Computed values

Compound & Space group & System & Functional & Remark & Bulk modulus B [GPa] & experiment \\
\hline
Ni2Au3Al3 & P4mm & - & MACE-MPA-0 (machine-learned potential) & - & 129 & - \\
CaF2 & Pnnm, no. 58 & - & PBEsol & - & 68 & CaF2 (phase not stated): bulk modulus 83.1 GPa (293 K, cubic, from single-crystal elastic constants) \\
ordered InSe0.75S0.25 & P3m1, no. 156 & - & PBE+D3(BJ) & - & 28 & - \\
ordered AlAs0.5Sb0.5 & P-4m2, no. 115 & with the lattice vectors of Ga2AsSb & PBE+D3(BJ) & - & 60 & - \\
rock salt LiCl & Fm-3m, no. 225 & - & PBE & - & 32 & bulk modulus 29.8 GPa (rocksalt, 293 K) \\
TaTe4 & P4/mcc, no. 124 & - & PET-OMAD-S (machine-learned potential) & - & 34 & - \\
PbBi & P4/mmm & - & PBE+D3 & - & 45 & - \\
delta-NbN & - & - & PBE & - & 310 & bulk modulus 292 GPa (single crystal, from measured single-crystal elastic constants) \\
PdCo3Si4 & Pm & - & GFN1-xTB (tight binding) & - & 162 & - \\
TaCrN2 & P-6 & - & PET-OMat-S (machine-learned potential) & - & 275 & - \\
YLuSi2O7 & C2, no. 5 & - & PBEsol & - & 148 & - \\
IrInAs & F-43m & - & PET-MAD-S 1.6 (machine-learned potential) & - & 128 & - \\
LaRu2Zn & P63/mmc, no. 194 & - & MACE-MPA-0 (machine-learned potential) & - & 121 & - \\
SiGe & Pmm2 & - & GFN1-xTB (tight binding) & - & 76 & - \\
ordered InSe0.5S0.5 & R3m, no. 160 & - & PET-MAD-S 1.6+D3(BJ) (machine-learned potential) & - & 31 & - \\
Ti7CoSi8 & Pm, no. 6 & - & MACE-MPA-0 (machine-learned potential) & - & 148 & - \\
NbW & Pm-3m, no. 221 & - & PBEsol & - & 251 & - \\
In4TeSeS2 & P3m1, no. 156 & - & rVV10 & - & 29 & - \\
MgCo2O3 & Imm2, no. 44 & - & rigid-ion Morse (force field) & not the ground state & 119 & - \\
B3P2As & Cmc21, no. 36 & - & PBEsol & - & 160 & - \\
HgMg2SeTe2 & I-4m2, no. 119 & with the lattice vectors of HgCd2SeTe2 & PET-OMAD-S (machine-learned potential) & - & 35 & - \\
HgZn2STe2 & P3m1 & - & Stillinger-Weber (force field) & - & 68 & - \\
K8SeO3 & Pm-3m, no. 221 & - & MACE-MPA-0+D3(BJ) (machine-learned potential) & - & 27 & - \\
C2Si & P3m1, no. 156 & - & PET-OMat-S (machine-learned potential) & - & 245 & - \\
LiAuS2 & Pnnm & - & LDA & - & 53 & - \\
Cd5S3Se2 & I-4m2 & - & LDA & - & 61 & - \\
ZnSiO3 & Imm2, no. 44 & - & MACE-MPA-0 (machine-learned potential) & - & 194 & ZnSiO3 (ilmenite): bulk modulus 216 GPa (K' assumed 4, static compression XRD) \\
LuAgV4O12 & P-1 & - & MACE-MPA-0 (machine-learned potential) & - & 76 & - \\
1T-SnSe2 & - & - & vdW-DF-cx & - & 36 & - \\
zinc blende TaC & - & - & r²SCAN+rVV10 & - & 240 & TaC (rock salt, Fm-3m): bulk modulus 283 GPa (single crystal, from measured single-crystal elastic constants) \\
Nb8C5 & R-3m, no. 166 & - & SevenNet-l3i5 (machine-learned potential) & - & 188 & - \\
Hf2Si2PI & P4mm, no. 99 & - & PET-OMat-S (machine-learned potential) & - & 80 & - \\